Formula, Space group, Case, lab value, Functional, Remark, Result
Cs₂CuO₂, "I4/mmm, #139", -, volume = 23.03 Å³/atom (diffraction), PET-OMat-S (machine-learned potential), -, volume 27 Å³ per atom
wurtzite cadmium telluride, "P6₃mc, #186", -, CdTe (F-43m): volume = 34.01 Å³/atom (diffraction), revPBE, -, volume 38 Å³ per atom
CuK₂Sb, "Cmcm, #63", -, -, PBE, -, electron effective mass 0.42 electron masses
O₄SiSn, "C2, #5", -, -, vdW-DF-C09, -, electron effective mass 0.76 electron masses
BePbS₂, "R3̄m, #166", -, -, MACE-MPA-0 (machine-learned potential), without LO-TO splitting, highest zone-center phonon 280 cm⁻¹
CoFe₂Ni, "P4mm, #99", -0.75% [100] uniaxial strain, -, MACE-MPA-0 (machine-learned potential), -, volume 11 Å³ per atom
SSeTi, -, "two-dimensional (2D) nanosheet, in the HfSSe lattice", -, PBE, doubtful, electron affinity 5.3 eV
AgSbSe2, R-3m, -, -, r2SCAN, doubtful, density of states within about 0.2 eV of the Fermi level 0.058 states/eV per atom